hexagonal MgPd₅ (P6̄2m, no. 189) was studied in PBEsol, where its bulk modulus B0 equals 166 GPa.
orthorhombic ScSCl (Pmmn, no. 59) was studied in rev-vdW-DF2, where its formation energy from the elements equals -2.19 eV per atom.
Within PBEsol, PuCo3C (Pm-3m) is found to have a formation energy from the elements of -0.03 eV per atom.
Within BEEF-vdW, orthorhombic Ni₄Au (Immm, no. 71) is found to have a net spin moment of 0.44 μB/atom.
Zr3Ni4Ge2Si2 (Immm) was studied in PET-OMat-S (machine-learned potential), where its G_Hill equals 91.08 GPa, its isotropic Young's modulus in the Voigt–Reuss–Hill (VRH) scheme equals 228.3 GPa, its Poisson's ratio (Voigt–Reuss–Hill average) equals 0.253, its vL (polycrystal) equals 6.161 km s⁻¹, its polycrystalline transverse sound velocity equals 3.541 km s⁻¹ and its Debye temperature from elastic constants equals 477.4 K.
Cu2RhCo4Ni (P4/mmm) was studied in r²SCAN (remark: without LO-TO splitting), where its top zone-centre optical mode equals 285 cm-1.
When V2O3 (C2/c) is measured, the band gap is 0.6 eV (at an unstated temperature). corundum-type V2O3 (R-3c) was studied in OFR2, where its theoretical E_gap equals 0.00 eV.
Within PBEsol, trigonal CrCsSO₆ (P312, no. 149) (spin spiral, turn angle 120°) is found to have a largest atomic spin magnetic moment of 0.966 μ_B and a total energy with respect to the solution started from parallel spins of -5.631 meV per Cr atom.
Within MACE-MPA-0 (machine-learned potential), cubic Os₂Sc (Fd3̄m, no. 227) is found to have a bulk modulus B0 of 253 GPa.
Measurements on unstrained MnCoSi (Pnma) find an ordered moment of 2.2 μB (for Mn, roughly, in the non-collinear state). Within AM05, orthorhombic MnCoSi (Pnma) (+2% biaxial strain in the (001) plane) is found to have an average DOS within approximately ±0.4 eV of the Fermi level of 0.698 states/eV per atom, a spin polarization around the Fermi energy of -22.48 % and a largest atomic spin magnetic moment of 2.835 μ_B.
Al6SbAs5 (R3) was studied in HSE06, where its theoretical smallest direct gap equals 2.138 eV, its G_Hill equals 41.12 GPa, its isotropic Young's modulus in the Voigt–Reuss–Hill (VRH) scheme equals 103.6 GPa, its c11 equals 132.1 GPa, its c12 equals 48.13 GPa and its c13 equals 34.02 GPa.
monoclinic KRb₂I₃Br₆ (C2/m, no. 12) was studied in HSE06, where its ⟨dNN⟩ (K site, 14-fold coordination) equals 3.997 Å.
Within LDA, SnBr2 (P-3m1) is found to have a G_Hill of 8.42 GPa, an isotropic Young's modulus in the Voigt–Reuss–Hill (VRH) scheme of 21.97 GPa, a c11 of 35.90 GPa, a c12 of 13.07 GPa and a c13 of 13.09 GPa.
triclinic C₂H₆N₁₀S₂ (P1̄, no. 2) ((001) plane strained biaxially by -1%) was studied in r²SCAN+D4, where its theoretical E_gap equals 2.55 eV.
Experimentally, Ar (solid, Fm-3m) at ambient pressure has an electron mass of 0.5 m_e (from Wannier series of Xe impurity, impurity exciton spectra). fcc argon (Fm3̄m, no. 225) (at 4.5 GPa) was studied in rVV10, where its me* equals 0.46 mₑ.
Within EAM (force field), orthorhombic Fe₅PtPd₂ (Cmmm, no. 65) is found to have a bulk modulus B0 of 156 GPa.
As measured, MoB2 (phase not stated) has a band gap of 0 eV (a metal, no gap). beta-molybdenum diboride (R3̄m, no. 166) was studied in HSE06, where its theoretical E_gap equals 0.00 eV.
Within PBEsol, monoclinic TiPbP₂O₈ (C2/m, no. 12) (remark: doubtful) is found to have a mh* (harmonic average over directions) of 2.160 mₑ.
Within r²SCAN, tetragonal ZnGeTe₂ (P4/mmm, no. 123) is found to have a volume of 24.9 Å^3/atom.
Within PBEsol, orthorhombic SrGeOSe₂ (P2₁2₁2₁, no. 19) is found to have a me* of 0.30 mₑ.
Within PBEsol, Cu2Al3 (P-3m1) (+1.6% biaxial strain in the (10-10) plane) is found to have a theoretical E_gap of 0.00 eV.
tetragonal Eu₄GeSTe₄ (I4mm, no. 107) was studied in r²SCAN, where its volume equals 32.4 Å^3/atom.
tetragonal Ir₃CrLa₂P₄ (P4̄m2, no. 115) was studied in r²SCAN, where its theoretical E_gap equals 0.00 eV.
hexagonal Ni₅Fe (P6̄2m, no. 189) was studied in PBEsol, where its volume equals 10.5 Å^3/atom.